We ran revPBE0+SOC on Pb3Sn2S3Se2 (#160) and found that its calculated band gap is 1.31 eV.

When the rubidium gallium oxide RbGaO2 (#122) is calculated with HSE06, the calculated band gap is 4.82 eV.

When wurtzite InAs (P63mc) (+0.8% uniaxial strain along [0001]) is calculated with SCAN0, the calculated band gap is 1.26 eV. In experiments on InAs (wurtzite, P63mc), the band gap is 0.48 eV (nanostructure, 10 K, polarized photocurrent spectroscopy).

When LiTeF6 (#225) (on the lattice of AgTeF6) is calculated with r²SCAN, the calculated band gap is 0.00 eV.

When Ga2Al3P4As (Imm2) (-1.2% biaxial strain in the (010) plane) is calculated with LDA, the calculated band gap is 1.19 eV.

We ran HSE06+D3 on CS14 (#166) (at 6 GPa) and found that its calculated band gap is 3.21 eV.

When the hafnium titanium zirconium nitride Hf2Ti3ZrN6 (#164) is calculated with HSE06, the calculated band gap is 0.00 eV.

When the magnesium lanthanum tantalum oxide Mg2LaTaO6 (#148) is calculated with CAM-B3LYP, the calculated band gap is 9.08 eV.